First-principles data

When TlPbLaCl6 (P-6) is calculated with HSE, the calculated Eg^dir is 4.18 eV.

We ran HSE on hafnium(IV) selenide (R-3m) and found that its calculated Eg^dir is 2.26 eV. In experiments on HfSe2 (1T, P-3m1), the smallest direct gap is 2.02 eV (reflectivity).

When CsLuO2 (R-3m) is calculated with HSE, the calculated Eg^dir is 4.09 eV.

We ran HSE on lead indium tantalate (R3) and found that its calculated Eg^dir is 4.05 eV, its crystal density is 9.62 g/cc and its E_compound − E_competing phases is 46 meV atom⁻¹.